Simulation summary

formula & symmetry & system & functional & remark & result & experiment \\
\hline
orthorhombic Ta4IrRhCo2 & Amm2, no. 38 & - & vdW-DF-cx & - & density of states within about 0.2 eV of the Fermi level 0.933 states/eV per atom & - \\
rhombohedral YRhH6 & R-3m, no. 166 & - & RPA@r2SCAN & - & energy of formation -0.37 eV/atom & - \\
tetragonal CdSiP2 (cadmium silicon phosphide) & I-42d, no. 122 & biaxial ε_∥ = -1.5%, (001) plane & TASK & - & mean electron mass 0.34 m_e & - \\
trigonal HfW4Se10 & P-3m1, no. 164 & - & MGGAC & - & density of states within about 0.4 eV of the Fermi level 0.426 states/eV per atom & - \\
rhombohedral ordered AlP0.4As0.2Sb0.4 & R3m, no. 160 & R3m chemical order, 14% hetero-pairs & HSE06 & - & energy relative to the R3m order with 29% unlike pairs -0.521 meV/atom & - \\
trigonal SbSBr (antimony sulfobromide) & P3m1, no. 156 & - & rev-vdW-DF2 & - & computed smallest direct gap 1.327 eV & SbSBr (Pnma): band gap 2.22 eV \\
tetragonal CuMo8 & I4/mmm, no. 139 & cell parameters taken from TiMo8 & HSE06 & - & computed band gap 0.00 eV & - \\
Hg3Zn5S6Te2 & P3m1 & - & PET-OMAD-S (machine-learned potential) & - & shear modulus (Hill average) 19.82 GPa; Young's modulus (Hill average) 53.54 GPa; elastic constant C11 84.96 GPa; elastic constant C12 46.46 GPa; elastic constant C13 41.69 GPa; elastic constant C33 109.7 GPa & - \\
tetragonal FeCo2Ga & P4/mmm, no. 123 & - & PBEsol & - & density of states within about 0.2 eV of the Fermi level 0.455 states/eV per atom; mean Fermi velocity 3.691 10⁵ m/s; spin polarisation near the Fermi level 13.16 %; largest spin moment on one atom 2.713 μB; orbital moment of the most magnetic element 0.057 μB; shear modulus (Hill average) 86.38 GPa & - \\
Ru6Cu2IrCo6 & Cm & -0.8% uniaxial strain along [001] & r2SCAN & not the ground state & computed band gap 0.00 eV & - \\
trigonal Na2PtC6N6 & P-31m, no. 162 & biaxial ε_∥ = +1%, (0001) plane & r2SCANh & - & computed smallest direct gap 6.891 eV & - \\
KBe2F5 & C2 & -1% uniaxial strain along [001] & HSE06+BSE & - & binding energy of the lowest direct exciton 2.076 eV; energy of the lowest bright exciton 7.431 eV; refractive index at 589 nm with excitons 1.380 & - \\
K4Pt2Te3Se & Cm & -0.8% biaxial strain in the (100) plane & PBEsol & - & hole mass (harmonic mean over directions) 1.421 m_e; energy relative to the unstrained cell 0.796 meV/atom; mean in-plane stress, positive in tension -0.507 GPa & - \\
rhombohedral LaPt4NiGa2 & R-3m, no. 166 & - & PET-OMat-S (machine-learned potential) & - & lowest optical phonon at the zone centre (negative if imaginary) 56.41 cm⁻¹ & - \\
tetragonal Rb2GeClBr5 & I4mm, no. 107 & - & HSE06 & - & computed smallest direct gap 2.129 eV & - \\
dimorphite (tetraarsenic trisulfide) & - & biaxial ε_∥ = +0.5%, (001) plane & HSE06+D3 & - & longest distance from S to its first shell of neighbours 2.235 Å; strain normal to the (001) plane -0.325 % & - \\